compound	symmetry	system	functional	remark	result	measured
monoclinic S2Sb	C2/m, No. 12	-	HSE06	-	calculated direct band gap 2.09 eV	-
orthorhombic PtScSi	Pnma, No. 62	-	r2SCAN	-	electrical resistivity at 300 K 30.5 micro-ohm cm	-
orthorhombic silicon monotelluride (SiTe)	Pnma, No. 62	-	HSE06, on the structure from r²SCAN+D4	-	high-frequency dielectric constant (HSE06) 17.37	-
Cu2MgSiSe3S	Cm	-	r2SCAN	-	ΔH_f -0.69 eV per atom	-
orthorhombic BCHf2	Cmcm, No. 63	-	the Boltzmann equation for a metal (r²SCAN, scaled by Ziman's formula, with PBEsol's spin-orbit correction)	-	phonon-limited resistivity at 77 K from the Ziman formula (r2SCAN, including any spin-orbit correction) 2.35 micro-ohm cm	-
cubic CN3Nb4	Pm-3m, No. 221	-	r2SCAN	-	mass density 8.14 g/cm^3; energy relative to competing phases 170 meV per atom; cohesion energy 6.96 eV per atom; density of states at the Fermi energy 0.46 per eV per atom	-
tetragonal HfN5Y4	I4, No. 79	-	the Boltzmann equation for a metal (r²SCAN, scaled by Ziman's formula, with PBEsol's spin-orbit correction)	-	phonon-limited resistivity at 77 K from the Ziman formula (r2SCAN, including any spin-orbit correction) 2.05 micro-ohm cm	-
orthorhombic Ag2CdLi	Pmmn, No. 59	-	G₀W₀@r²SCAN	-	τ_e at 2 eV (G₀W₀) 10.3 fs; G0W0 electron inelastic mean free path at 2 eV 12.2 nm; G0W0 electron inelastic mean free path at 5 eV 2.98 nm; G0W0 quasiparticle lifetime of holes 2 eV below the Fermi level 7.8 fs; hot-hole inelastic mean free path λ_h at 2 eV from one-shot GW 8.3 nm	-
rhombohedral KBBF (KBe2(BO3)F2)	R32, No. 155	-	HSE06	-	calculated E_g 8.39 eV	optical gap 8.45 eV (UV absorption edge)
tetragonal AgTe4Y5	I4/m, No. 87	-	r²SCAN+rVV10	-	G 34 GPa; Young's modulus E 86 GPa	-
C15 Co2Zr(311)	Fd-3m, No. 227	-	r2SCAN	-	surface formation energy 2.33 J m-2	-
monoclinic O4Y2	C2/m, No. 12	-	DD-RSH-CAM with spin-orbit coupling	-	calculated E_g 7.28 eV	-
rhombohedral BiSeY2	R-3m, No. 166	-	r²SCAN+rVV10	-	plasma frequency ω_p along a 4.06 eV; plasma frequency along the b axis 4.06 eV; c-axis plasma frequency 3.65 eV; largest principal plasma frequency 4.06 eV	-
monoclinic SbSe4Te	P2/m, No. 10	-	rev-vdW-DF2	-	ΔH_f -0.08 eV per atom	-
tetragonal AlBaInTe4	P4/nbm, No. 125	-	Boltzmann equation in r²SCAN	-	coherence fraction κ_C/(κ_P + κ_C) at 300 K from r2SCAN BTE calculations 4.92 %; κ_L,max/κ_L,min at 300 K (r2SCAN, BTE) 1.69; lattice thermal conductivity along the least conductive direction at 300 K (BTE, r2SCAN) 1.28 W m⁻¹ K⁻¹; average frequency-normalised phonon linewidth at 300 K (Boltzmann transport, r2SCAN) 1.50 %; average lattice thermal conductivity at 300 K (r2SCAN) 1.6 W m⁻¹ K⁻¹	-
monoclinic CsNbS5	P21/c, No. 14	-	r²SCANh	-	average volume per atom 27.0 Å3/atom	-
monoclinic TaTe6Zr2	C2/m, No. 12	-	r²SCAN, from the optical spectrum	-	intraband plasma energy ħω_p 3.12 eV	-
Y2HfO5	Cmcm	-	r2SCAN	-	average volume per atom 15.5 Å3/atom	-
orthorhombic cadmium selenite (CdSeO3)	Pnma, No. 62	-	HSE06	-	calculated direct band gap 4.91 eV	-
trigonal PRbSe3	P3121, No. 152	-	HSE06	-	calculated direct band gap 1.92 eV	-
cubic Mn2PdS4	Fd-3m, No. 227	-	r2SCAN	-	ΔH_f -0.74 eV per atom	-
Y3GaTe2	C2/m	-	HSE06	-	ΔH_f -1.30 eV per atom	-
orthorhombic N3VZn2	Cmc21, No. 36	wavelength: 405, thickness: 400, diameter: 20, bias: 0.8, gap: HSE06, bands: semilocal, electron mobility: 15	a device simulation on DFT inputs	with an input set by hand	electron mobility (μ_e) in the PD 15.0 cm2/V·s	-
rhombohedral InSe3Si	R-3, No. 148	temperature: 300	r²SCAN+rVV10	-	lattice thermal conductivity along the most conductive direction at 300 K (dispersion-corrected r2SCAN) 4.3 W m⁻¹ K⁻¹; isotopically pure average lattice thermal conductivity at 300 K (r2SCAN, BTE) 3.32 W m⁻¹ K⁻¹; proportion of heat-carrying phonon scattering due to four-phonon interactions in an r2SCAN BTE calculation at 300 K 5.3 %; r2SCAN BTE mean free path Λ_50 at 50% thermal conductivity accumulation at 300 K 52.2 nm; lattice thermal conductivity κ_a at 300 K from r2SCAN BTE calculations 4.26 W m⁻¹ K⁻¹; lattice contribution to the thermal conductivity along b at 300 K (Boltzmann transport, r2SCAN meta-GGA) 4.26 W m⁻¹ K⁻¹	-